Crystal  Space group  System  Functional  Remark  Calculated minimum vertical band gap [eV]  observed
rhombohedral LiAuF6 (10-10)  #148  4.3 Å film  HSE06@PBE  -  2.441  -
AlAs  -  (10-10)-oriented slab, about 14 Å thick, with P for the outermost As  LDA  -  1.632  -
Sb2SSeTe  P21/m  -  r2SCAN+rVV10  doubtful: the gap is so narrow that the bands may be crossed or inverted  0.222  -
monoclinic MoSSe  #12  -  HSE06@PBE  -  1.804  -
orthorhombic ordered SnS0.5Se0.5  #26  ultrathin sheet, 2 layers  HSE06@PBE  -  1.667  -
rhombohedral ordered Cd0.5Hg0.5Te (11-20)  #160  9.2 Å film  LAK  -  1.278  -
MgZnSe2  R-3m  (10-10) surface, 6.6 Å film  revPBE+D3(BJ)  -  0.784  -
ZnTe  P63mc  -  LDA  -  1.309  ZnTe (F-43m): band gap 2.26 eV
wolframite-type ZnWO4 (001)  -  7.5 Å film  HSE06@PBE  -  4.772  -
WMoO6  Pmc21  sheet, 2 layers  r²SCAN  -  1.994  -
Ga2AlP2As  Imm2  -  r²SCAN  -  1.932  -
β-Ge3N4  P63/m  (0001) surface, 7.8 Å film  PBE0@PBE  -  2.507  -
tetragonal PbF4  #139  ultrathin sheet, 2 layers  PBE+D3(BJ)  -  2.365  -
rhombohedral Bi2SSeTe  #160  ultrathin sheet, 1 layer  HSE06@PBE  -  1.913  -
1T-HfSe2  -  ultrathin sheet, 1 layer  LDA  -  1.297  bulk HfSe2 (1T, P-3m1): smallest direct gap 2.02 eV (reflectivity)
orthorhombic SnGeSi4  #44  -  HSE06@PBE  -  0.910  -
orthorhombic-I HfO2 (001)  -  15.1 Å film  HSE06  -  4.962  bulk HfO2 (phase not stated): smallest direct gap 5.9 eV
TaPO5  -  (100)-oriented slab, about 10 Å thick (on the ordered crystal's own axes), with Se for the outermost O  GGA-PBE  -  0.703  -
trigonal ordered HgSe0.5Te0.5 (11-20)  #156  6.6 Å film  LDA  -  1.016  -
tetragonal ordered Mg0.2Hg0.8S (100)  #119  6.2 Å film  PBE+D3  -  1.293  -
tetragonal InGaAl2N4  #82  -  HSEsol  -  3.267  -
tetragonal NaLiGa2Te4 (100)  #82  16.9 Å film  HSE06@PBE  -  2.285  -
monoclinic ordered Mo0.5W0.5S2  #12  ultrathin sheet, 1 layer  HSE06  -  2.325  bulk Mo0.5W0.5S2 (alloy, P63/mmc): smallest direct gap 1.85 eV (photoluminescence)
monoclinic AsPTe3  #12  ultrathin sheet, 3 layers  r2SCAN+D3(BJ)  -  0.673  -
zircon-type YAsO4 (110)  -  10.0 Å film  HSE06@PBE  -  5.542  -
orthorhombic Na2LiGaAs2  #64  -  LDA  -  0.514  -
beta-PtI2 (010)  #14  17.0 Å film  GGA-PBE  -  0.555  -
tetragonal YAgTe2  #113  -  HSE06  -  1.621  -
chalcopyrite CuInS2 (110)  -  7.8 Å film  HSE03  -  1.553  bulk CuInS2 (chalcopyrite, I-42d): band gap 1.5 eV
orthorhombic RbKS3 (100)  #36  7.4 Å film  HSE06@PBE  -  2.698  -
orthorhombic ordered In0.5Ga0.5Sb (100)  #31  4.5 Å film  GGA-PBEsol  -  1.178  bulk In0.5Ga0.5Sb (alloy, F-43m): band gap 0.34 eV
brucite H2MgO2  -  ultrathin sheet, 1 layer  LDA  -  3.899  -